Simulation summary

Ba$_{4}$Ti$_{3}$O$_{10}$ (barium titanium oxide) (#139) / hybrid DFT (HSE06) / theoretical direct gap E$_{g}$^dir 3.35 eV
Ca$_{2}$Pd$_{3}$O$_{8}$ (calcium palladium oxide) (#12) / r2SCAN+U / theoretical direct gap E$_{g}$^dir 1.49 eV
BeGeAsP (#9) / hybrid DFT (HSE06) / theoretical direct gap E$_{g}$^dir 1.71 eV / crystal density 4.21 g cm⁻³ / ΔE vs. competing phases 4 meV atom⁻¹
KNa$_{2}$P (potassium sodium phosphide) (#59) / HSEsol / theoretical direct gap E$_{g}$^dir 0.89 eV / crystal density 1.76 g cm⁻³ / ΔE vs. competing phases 24 meV atom⁻¹
Ca$_{2}$BiVO$_{6}$ (calcium bismuth vanadium oxide) (#36) / hybrid DFT (HSE06) / theoretical direct gap E$_{g}$^dir 4.21 eV / theoretical band gap including spin-orbit coupling 4.03 eV
ordered Cd$_{0.25}$Zn$_{0.75}$S (#215) / hybrid DFT (HSE06) / theoretical direct gap E$_{g}$^dir 2.88 eV / crystal density 4.27 g cm⁻³ / ΔE vs. competing phases 16 meV atom⁻¹ [observed: Cd0.25Zn0.75S (alloy, P63mc): band gap 3.2 eV (film, optical absorption)]
SrZnOS (#63) / hybrid DFT (HSE06) / theoretical direct gap E$_{g}$^dir 3.56 eV / theoretical band gap including spin-orbit coupling 3.56 eV / crystal density 4.72 g cm⁻³ / ΔE vs. competing phases 54 meV atom⁻¹
Rb$_{2}$Pb$_{4}$O$_{7}$ (rubidium lead oxide) (#2) / hybrid DFT (HSE06) / theoretical direct gap E$_{g}$^dir 2.12 eV / crystal density 7.34 g cm⁻³ / ΔE vs. competing phases -11 meV atom⁻¹
Mg6GeO8 (Fm-3m) / hybrid DFT (HSE06) / theoretical direct gap E$_{g}$^dir 6.23 eV / crystal density 3.91 g cm⁻³ / ΔE vs. competing phases 10 meV atom⁻¹
FeGa$_{2}$S$_{4}$ (iron gallium sulfide) (#164) / hybrid DFT (HSE06) / theoretical direct gap E$_{g}$^dir 1.89 eV
ordered MgSiAs$_{0.5}$P$_{1.5}$ (#5) / hybrid DFT (HSE06) / theoretical direct gap E$_{g}$^dir 1.93 eV / theoretical band gap including spin-orbit coupling 1.92 eV
KAuSe$_{2}$ (potassium gold selenide) (#127) / DFT (r2SCAN) / theoretical direct gap E$_{g}$^dir 1.32 eV
inverse spinel Zn$_{2}$SnO$_{4}$ (#74) / hybrid DFT (HSE06) / theoretical direct gap E$_{g}$^dir 2.84 eV / theoretical band gap including spin-orbit coupling 2.84 eV
TiGeO$_{4}$ (#65) / r2SCANh / theoretical direct gap E$_{g}$^dir 2.64 eV / theoretical band gap including spin-orbit coupling 2.64 eV / crystal density 5.22 g cm⁻³ / ΔE vs. competing phases 18 meV atom⁻¹
ZnBe$_{3}$Se$_{4}$ (zinc beryllium selenide) (#215) / hybrid DFT (HSE06) / theoretical direct gap E$_{g}$^dir 3.54 eV
Nb$_{2}$O$_{4}$F (#14) / r2SCANh / theoretical direct gap E$_{g}$^dir 1.69 eV / crystal density 4.45 g cm⁻³
ZrVO$_{4}$ (zirconium vanadium oxide) (#13) / hybrid DFT (HSE06) / theoretical direct gap E$_{g}$^dir 3.02 eV
LuBiS$_{3}$ (lutetium bismuth sulfide) (#161) / hybrid DFT (HSE06) / theoretical direct gap E$_{g}$^dir 2.66 eV / theoretical band gap including spin-orbit coupling 1.57 eV
PbW$_{2}$O$_{8}$ (lead tungsten oxide) (#13) / hybrid DFT (HSE06) / theoretical direct gap E$_{g}$^dir 3.10 eV / crystal density 8.16 g cm⁻³ / ΔE vs. competing phases 125 meV atom⁻¹
CsSbTeO$_{6}$ (#74) / hybrid DFT (HSE06) / theoretical direct gap E$_{g}$^dir 3.00 eV
CdSb$_{2}$O$_{6}$ (#162) / hybrid DFT (HSE06) / theoretical direct gap E$_{g}$^dir 3.97 eV / theoretical band gap including spin-orbit coupling 3.62 eV / crystal density 6.47 g cm⁻³ / ΔE vs. competing phases -66 meV atom⁻¹ [observed: band gap 3.48 eV (powder, diffuse reflectance)]
BiGaO3 (Pcca) / hybrid DFT (HSE06) / theoretical direct gap E$_{g}$^dir 3.15 eV
Ag₂MgSiTe₄ (I-42m) / hybrid DFT (HSE06) / theoretical direct gap E$_{g}$^dir 1.43 eV / theoretical band gap including spin-orbit coupling 1.20 eV
orthorhombic Sr2Ge (Pnma) / hybrid DFT (HSE06) / theoretical direct gap E$_{g}$^dir 0.76 eV